First-principles data

[r2SCAN+D3(BJ)] monoclinic C7H12Cl6N6O6 in C2, monoclinic, at 2 GPa: maximum first-shell bond length around carbon = 1.787 angstrom, ΔV/V = -8.814 %
[r2SCAN+D3(BJ)] CuAs2O4 in P42/mbc, -1.5% biaxial strain in the (110) plane: net spin moment = 0.14 μB/atom [experiment: CuAs2O4 (P42/mbc): net moment 0.15 μB/atom (at 1.85 K, by SQUID magnetometry, on randomly oriented crystals)]